DFT results

r²SCAN+rVV10 run on VMoO5F in P1 finished: mean atomic volume = 12.0 Å³/atom
r2SCAN meta-GGA run on Ta3VMn8 in P3m1 finished: mean atomic volume = 13.7 Å³/atom
r2SCAN meta-GGA run on Y2ZnGeO6 in Pca21 finished: mean atomic volume = 12.6 Å³/atom
r²SCAN+rVV10 run on Th2PaAuAs2 in P-3m1, no spin finished: mean atomic volume = 26.3 Å³/atom
r2SCAN meta-GGA run on GeMo2N4 in Aea2 finished: mean atomic volume = 11.5 Å³/atom
r²SCANh run on beta-CoSO4 finished: mean atomic volume = 11.3 Å³/atom; vs measured: volume = 11.45 Å³/atom (diffraction)
r2SCAN meta-GGA run on Co2GaAs in P21 finished: mean atomic volume = 12.6 Å³/atom
r²SCAN+rVV10 run on YAu2InSe5 in P21/m finished: mean atomic volume = 25.5 Å³/atom
r2SCAN meta-GGA run on SrMn2Ge in Pna21 finished: mean atomic volume = 22.1 Å³/atom
r²SCAN+U run on GaTiIrO5 in Cc finished: mean atomic volume = 10.5 Å³/atom
r²SCAN+rVV10 run on CdAl3Sb5 in P2221 finished: mean atomic volume = 31.9 Å³/atom
r²SCAN+rVV10 run on Si2CO6 in I41/amd finished: mean atomic volume = 13.4 Å³/atom
r²SCAN+U run on CuNi2CrO6 in R-3m finished: mean atomic volume = 10.3 Å³/atom
r²SCAN+U run on CaMg9V5O15 in Cm finished: mean atomic volume = 9.8 Å³/atom
r2SCAN meta-GGA run on SrSc3As3 in P63/mmc finished: mean atomic volume = 27.2 Å³/atom
r²SCAN+rVV10 run on Hf2WO7 in P1 finished: mean atomic volume = 11.9 Å³/atom